{"formula": "FeSe (iron(II) selenide)", "sg": "Cmme, orthorhombic", "case": "(001) in-plane biaxial strain of +2.4%", "xc": "rev-vdW-DF2", "calculated E_gap [eV]": 0.00}
{"formula": "MgZn2O3", "sg": "P3m1, trigonal", "xc": "PBE", "cell volume per atom [Å³/atom]": 12.3}
{"formula": "V3Fe3Co2", "sg": "P-4m2, tetragonal", "xc": "PBEsol", "cell parameter a [Å]": 4.011, "cell length c [Å]": 5.641, "crystal density [g/cm3]": 8.019, "average distance from each atom to its closest neighbor [Å]": 2.431, "minimum first-shell coordination distance d_min of Fe [Å]": 2.421, "largest Fe–ligand distance in the first coordination shell [Å]": 2.463}
{"formula": "NaMgNdHg", "sg": "F-43m, cubic", "case": "uniaxial strain ∥ [001]: -1%", "xc": "PBEsol", "remark": "not the ground state", "crystal density [g/cm3]": 6.253, "average distance from each atom to its closest neighbor [Å]": 3.234, "minimum first-shell coordination distance d_min of Nd [Å]": 3.234, "largest Nd–ligand distance in the first coordination shell [Å]": 3.234, "mean lateral strain ε_lat [%]": 0.382}
{"formula": "Ce2BaSnO6", "sg": "R3, rhombohedral", "xc": "PBE", "remark": "doubtful: it includes the strain energy of another functional's geometry", "E_f [eV per atom]": -2.78}
{"formula": "rock-salt yttrium antimonide", "xc": "r2SCAN", "cell volume per atom [Å³/atom]": 30.0, "observed": "volume = 29.28 Å³/atom (diffraction)"}
{"formula": "ordered GeSn1.5Si0.5N4", "sg": "Pm, monoclinic", "case": "(100) in-plane biaxial strain of +0.75%", "xc": "r2SCAN", "cell volume per atom [Å³/atom]": 14.2}
{"formula": "GeS2 (germanium disulfide)", "case": "2D form, +1.6% equibiaxial in-plane strain", "xc": "PBE", "min. optical phonon freq. at Γ (imag. as negative) [cm⁻¹]": 123.7}
{"formula": "HfTiO4", "sg": "Pc", "case": "+0.75% uniaxial strain along [001]", "xc": "PBEsol", "calculated minimum vertical band gap [eV]": 3.329}
{"formula": "GaAlNAs", "sg": "P3m1, trigonal", "xc": "MACE-MPA-0 (machine-learned potential)", "cell volume per atom [Å³/atom]": 16.2}
{"formula": "ordered RuGe0.75Si0.25", "sg": "R3, rhombohedral", "xc": "SevenNet-0+D3(BJ) (machine-learned potential)", "shear modulus (VRH average) [GPa]": 40.79, "VRH-averaged elastic modulus E [GPa]": 112.3, "c11 [GPa]": 214.9, "c12 [GPa]": 117.9, "c13 [GPa]": 116.7, "c33 [GPa]": 241.0}
{"formula": "GeSnO4", "sg": "P-4m2", "xc": "MACE-MPA-0 (machine-learned potential)", "E_f [eV per atom]": -1.54}
{"formula": "ZrWC2", "sg": "P-6m2, hexagonal", "case": "(0001) in-plane biaxial strain of +2%", "xc": "revPBE", "calculated E_gap [eV]": 0.00}
{"formula": "TaNb3CB3", "sg": "R3m, rhombohedral", "xc": "MACE-MPA-0 (machine-learned potential)", "shear modulus (VRH average) [GPa]": 184.9, "VRH-averaged elastic modulus E [GPa]": 458.5, "c11 [GPa]": 528.7, "c12 [GPa]": 163.4, "c13 [GPa]": 194.0, "c33 [GPa]": 484.0}
{"formula": "Sn6PbSi3", "sg": "Cm, monoclinic", "case": "uniaxial strain ∥ [100]: -3%", "xc": "PBEsol+D3(BJ)", "density of states within about 0.2 eV of the Fermi energy [states/eV per atom]": 0.049}
{"formula": "Mo2N", "sg": "I41/amd", "case": "-1.5% biaxial strain in the (001) plane", "xc": "PBEsol", "out-of-plane strain ε⊥ for the (001) orientation [%]": 1.541}
{"formula": "SiGe3O8", "sg": "C2", "case": "-1.6% biaxial strain in the (010) plane", "xc": "PBE", "largest Si–ligand distance in the first coordination shell [Å]": 1.634, "out-of-plane strain ε⊥ for the (010) orientation [%]": 0.730}
{"formula": "GeSb2S4", "case": "2D form, +0.5% equibiaxial in-plane strain", "xc": "PBEsol", "E(ε) − E(0) [meV per atom]": 0.317}
{"formula": "rock-salt cadmium telluride", "sg": "Fm-3m, cubic", "xc": "PBE", "density of states within about 0.2 eV of the Fermi energy [states/eV per atom]": 0.439, "average band velocity magnitude at EF [10⁵ m/s]": 5.486}
{"formula": "In6PAs4Sb", "sg": "R3, rhombohedral", "xc": "MACE-MPA-0 (machine-learned potential)", "cell volume per atom [Å³/atom]": 30.0}
{"formula": "TiV3O8", "sg": "P2/m", "case": "at 15 GPa", "xc": "PBEsol", "density of states within about 0.4 eV of the Fermi energy [states/eV per atom]": 0.461, "spin polarization near the Fermi level [%]": 68.80, "maximum atom-resolved spin moment [Bohr magnetons]": 1.074}
{"formula": "AgInAu2Sn", "sg": "P3m1, trigonal", "case": "(10-10) in-plane biaxial strain of +1.2%", "xc": "PBE", "cell length c [Å]": 6.194, "crystal density [g/cm3]": 10.75, "average distance from each atom to its closest neighbor [Å]": 2.822, "minimum first-shell coordination distance d_min of Sn [Å]": 2.836, "largest Sn–ligand distance in the first coordination shell [Å]": 3.628, "out-of-plane strain ε⊥ for the (10-10) orientation [%]": -1.764}
{"formula": "BaAl2TiO6", "sg": "I-42m", "xc": "rigid-ion Morse (force field)", "remark": "doubtful: it relaxed to a cell whose proportions differ from the given one's by over 8%", "cell volume per atom [Å³/atom]": 11.1}
{"formula": "Nb3VCN3", "sg": "Pmm2", "xc": "r2SCAN", "cell parameter a [Å]": 3.082, "unit cell dimension b [Å]": 4.363, "cell length c [Å]": 6.201, "crystal density [g/cm3]": 7.642, "average distance from each atom to its closest neighbor [Å]": 2.129}
{"formula": "ordered TiSSe0.5Te0.5", "sg": "P3m1, trigonal", "xc": "HSE06", "calculated E_gap [eV]": 0.00}
{"formula": "ZrPt7Si5Ge3", "sg": "Pm, monoclinic", "xc": "MS2", "density of states within about 0.4 eV of the Fermi energy [states/eV per atom]": 0.309}
{"formula": "La3FeAl2O9", "sg": "P4/mmm, tetragonal", "xc": "WC", "remark": "doubtful", "maximum atom-resolved spin moment [Bohr magnetons]": 2.121}
{"formula": "NiAs-type titanium arsenide", "case": "(0001) in-plane biaxial strain of +1.6%", "xc": "PBE", "remark": "without LO-TO splitting", "highest optical phonon frequency at Γ [cm⁻¹]": 262}
{"formula": "K2AuInI6", "sg": "P4/mmm, tetragonal", "xc": "PBE", "cell volume per atom [Å³/atom]": 42.1}
{"formula": "Ti2MnFe", "sg": "P4/mmm, tetragonal", "case": "(001) in-plane biaxial strain of +2.25%", "xc": "PBE", "cell volume per atom [Å³/atom]": 13.5}
{"formula": "Eu2AgCuSb2", "sg": "P-6m2, hexagonal", "xc": "MACE-MPA-0 (machine-learned potential)", "c44 [GPa]": 29.40, "ν_VRH": 0.283, "polycrystalline longitudinal elastic wave velocity vl [km/s]": 3.369, "transverse sound velocity vt of the polycrystalline aggregate [km/s]": 1.854, "Debye temperature derived from elastic moduli [K]": 207.7}
{"formula": "ordered HfTa1.5Nb0.5C3", "sg": "Pm, monoclinic", "case": "(001) in-plane biaxial strain of -2%", "xc": "r2SCAN", "cell parameter a [Å]": 5.429, "unit cell dimension b [Å]": 3.134, "cell length c [Å]": 7.918, "crystal density [g/cm3]": 13.12, "average distance from each atom to its closest neighbor [Å]": 2.225, "minimum first-shell coordination distance d_min of Nb [Å]": 2.230}